We ran PBE+D3 on the (11-20) surface of InBPSb [P3m1] (5.9 Å film) and found that its theoretical smallest direct gap is 0.640 eV. When Fe replacing Mg (Fe_Mg) in zinc-blende MgSe (1 in every 27 substituted) is calculated with PET-OMat-S (machine-learned potential), the substitution energy is 2.68 eV. We ran PBE+D3(BJ) on an atomically thin sheet of HfSnS2Se2 [Pm] (1-layer-thick film) and found that its cleavage energy is 0.35 J/m2. When La2MnFeSi2 [P-4m2] is calculated with DFT (PBE), the density of states within about 0.4 eV of the Fermi level is 0.948 states/eV per atom, the spin polarisation near the Fermi level is -40.62 % and the largest spin moment on one atom is 1.832 μB. We ran DFT (PBE) on a neutral N self-interstitial (N_i) in layered hexagonal AlN (48-atom supercell, Al-rich conditions) and found that its formation energy is 7.38 eV. When CdZnW2O8 [P2] is calculated with DFT (PBEsol), the shear modulus (Hill average) is 42.15 GPa and the Young's modulus (Hill average) is 114.8 GPa. We ran DFT (PBEsol) on a (010)-oriented surface of SiGe2N4 [P2_1/m] (thickness t = 7.6 Å) and found that its mean distance to the nearest neighbour is 1.742 Å, its distance between the film's outermost nuclei is 6.667 Å and its shortest distance between two atoms is 1.622 Å. Experimentally, BaCl2 (Fm-3m) has a volume of 32.95 Å³/atom (diffraction). We ran DFT (PBE) on cubic BaCl2 [Fm-3m] and found that its volume is 33.6 Å³/atom.